Calculated properties

Experiment gives ZnTa2O6 (Pbcn) a band gap of 4.36 eV. We ran DD-r²SCANH on trirutile ZnTa2O6 and found that its theoretical widest band gap in the vicinity of the Fermi level is 5.058 eV and its theoretical energy of the lowest unoccupied state relative to the highest occupied state is 5.058 eV.

When a neutral hydrogen interstitial defect in trigonal TlMnAlF6 [P312] (27-atom cell) is calculated with DFT-HSE06 (remark: doubtful), the theoretical widest band gap in the vicinity of the Fermi level is 3.278 eV.

When triclinic CrVP2O8F2 [P-1] is calculated with DFT (LDA) (remark: doubtful), the theoretical widest band gap in the vicinity of the Fermi level is 0.783 eV.

In experiments on undoped ZrO2 (P21/c), the band gap is 5.5 eV. We ran DFT-PBEsol on manganese replacing zirconium in monoclinic ZrO2 [P21/c] (1 in 8) and found that its theoretical widest band gap in the vicinity of the Fermi level is 1.759 eV and its theoretical energy of the lowest unoccupied state relative to the highest occupied state is 1.759 eV.